{"formula": "Ce₂SF₄", "sg": "R3̄m, No. 166", "xc": "DFT-HSE06", "computed smallest direct band-gap energy Eg,dir [eV]": 4.11}
{"formula": "wolframite-type gallium orthotantalate", "xc": "GW (G₀W₀@r2SCAN)", "computed smallest direct band-gap energy Eg,dir [eV]": 5.80, "Z factor at the valence band edge": 0.77, "quasiparticle weight at the conduction band minimum": 0.82, "computed band gap with SOC [eV]": 5.59, "computed smallest same-k valence-to-conduction gap with SOC [eV]": 5.77, "experimental value": "band gap 4.61 eV (powder, diffuse reflectance)"}
{"formula": "ordered Na₀.₅Li₁.₅ThSe₃", "sg": "C2/m, No. 12", "xc": "DFT-r2SCAN", "computed smallest direct band-gap energy Eg,dir [eV]": 2.01, "computed band gap with SOC [eV]": 1.82}
{"formula": "MgGa₂Te₂Se₂", "sg": "C2, No. 5", "xc": "r2SCAN+rVV10", "computed smallest direct band-gap energy Eg,dir [eV]": 2.01, "computed band gap with SOC [eV]": 1.86}
{"formula": "RbK₅Cl₆", "sg": "C2/m, No. 12", "xc": "DFT-HSE06", "computed smallest direct band-gap energy Eg,dir [eV]": 6.54, "computed band gap with SOC [eV]": 6.50}
{"formula": "KLi₂LaCl₆", "sg": "R3, No. 146", "xc": "DFT-HSE06", "computed smallest direct band-gap energy Eg,dir [eV]": 6.36, "computed band gap with SOC [eV]": 6.30, "computed smallest same-k valence-to-conduction gap with SOC [eV]": 6.31}
{"formula": "NiPdF₆", "sg": "Fm3̄m, No. 225", "xc": "DFT-HSE06", "computed smallest direct band-gap energy Eg,dir [eV]": 2.90}
{"formula": "C4H16Cl6N2Sn", "sg": "Pnnm", "xc": "DFT-HSE06", "computed smallest direct band-gap energy Eg,dir [eV]": 4.28, "computed band gap with SOC [eV]": 4.27, "computed smallest same-k valence-to-conduction gap with SOC [eV]": 4.27}
{"formula": "KBaUCl₆", "sg": "P3̄1c, No. 163", "xc": "DFT-HSE06", "computed smallest direct band-gap energy Eg,dir [eV]": 3.22}
{"formula": "AgInAl₄Te₈", "sg": "C2, No. 5", "xc": "DFT-HSE06", "computed smallest direct band-gap energy Eg,dir [eV]": 1.23, "computed band gap with SOC [eV]": 1.05, "computed smallest same-k valence-to-conduction gap with SOC [eV]": 1.05}
{"formula": "NaGdBr₄", "sg": "P1̄, No. 2", "xc": "DFT-HSE06", "computed smallest direct band-gap energy Eg,dir [eV]": 4.61}
{"formula": "C₁₅H₁₄BrNO", "sg": "P1̄, No. 2", "xc": "DFT-HSE06", "computed smallest direct band-gap energy Eg,dir [eV]": 4.56, "computed band gap with SOC [eV]": 4.46}
{"formula": "tungstic oxide", "sg": "P4/nmm, No. 129", "xc": "GW (G₀W₀@r2SCAN)", "computed smallest direct band-gap energy Eg,dir [eV]": 1.72, "Z factor at the valence band edge": 0.72, "quasiparticle weight at the conduction band minimum": 0.79, "computed band gap with SOC [eV]": 1.67, "computed smallest same-k valence-to-conduction gap with SOC [eV]": 1.67, "experimental value": "WO3 (P21/c): smallest direct gap 3.5 eV (direct optical gap, photoelectrochemical); WO3 (phase not stated): band gap 2.8 eV (indirect, approximate)"}
{"formula": "MnV₂Br₆", "sg": "C2/m, No. 12", "xc": "DFT-HSE06", "computed smallest direct band-gap energy Eg,dir [eV]": 3.64}
{"formula": "Ca₄Te₃I₂", "sg": "C2/m, No. 12", "xc": "DFT-HSE06", "computed smallest direct band-gap energy Eg,dir [eV]": 3.14, "computed band gap with SOC [eV]": 2.56, "computed smallest same-k valence-to-conduction gap with SOC [eV]": 2.96}
{"formula": "thortveitite-type scandium pyrosilicate", "xc": "GW (G₀W₀@r2SCAN)", "computed smallest direct band-gap energy Eg,dir [eV]": 8.00, "Z factor at the valence band edge": 0.79, "quasiparticle weight at the conduction band minimum": 0.80}
{"formula": "Ca₂AgRuO₆", "sg": "R3, No. 146", "xc": "DFT-HSE06", "computed smallest direct band-gap energy Eg,dir [eV]": 1.11}
{"formula": "C10H13NO", "sg": "P21", "xc": "r2SCAN+rVV10", "computed smallest direct band-gap energy Eg,dir [eV]": 4.15}
{"formula": "SrMgNi(PO₄)₂", "sg": "P1̄, No. 2", "xc": "DFT-HSE06", "computed smallest direct band-gap energy Eg,dir [eV]": 5.41}
{"formula": "LiTl₂SnI₅", "sg": "Cmc2₁, No. 36", "xc": "r2SCAN+rVV10", "computed smallest direct band-gap energy Eg,dir [eV]": 2.32, "computed band gap with SOC [eV]": 1.81}
{"formula": "Cs₃(AsF₆)F", "sg": "P4/mbm, No. 127", "xc": "DFT-r2SCAN", "computed smallest direct band-gap energy Eg,dir [eV]": 0.95}
{"formula": "Ti₅Te₈", "sg": "C2/m, No. 12", "xc": "DFT-HSE06", "computed smallest direct band-gap energy Eg,dir [eV]": 0.22}
{"formula": "Rb₄Cu₂BiSb", "sg": "Amm2, No. 38", "xc": "r2SCAN+rVV10", "computed smallest direct band-gap energy Eg,dir [eV]": 1.25, "computed band gap with SOC [eV]": 1.03}
{"formula": "AgInSiS₄", "sg": "I4̄, No. 82", "xc": "GW (G₀W₀@r2SCAN)", "computed smallest direct band-gap energy Eg,dir [eV]": 3.52, "Z factor at the valence band edge": 0.76, "quasiparticle weight at the conduction band minimum": 0.80, "computed band gap with SOC [eV]": 3.19, "computed smallest same-k valence-to-conduction gap with SOC [eV]": 3.50}